DFT results

We ran PBEsol+DMFT at 600 K with a fixed double counting, paramagnetic on eta-Nb₃Cr₃C and found that its paramagnet's gap by DMFT is 0.0 eV, its mass enhancement by DMFT is 1.19, its electronic heat capacity coefficient γ by DMFT, per formula unit is 4.6 mJ/(mol K²), its instantaneous local moment by DMFT is 2.06 μB and its lasting local moment by DMFT is 0.23 μB. When SrZr(BO₃)₂ (space group No. 148) (pH: 7) is calculated with a Pourbaix diagram (r2SCAN, with tabulated energies of ions and oxides), the driving force to decompose in water at pH 7 and 1.23 V is 0.12 eV per atom, the share of its atoms other than O and H that dissolve or leave as gas at pH 7 and 1.23 V is 75 % and the volume of the solids with oxygen that it turns into at pH 7 and 1.23 V, over its own is 0.3.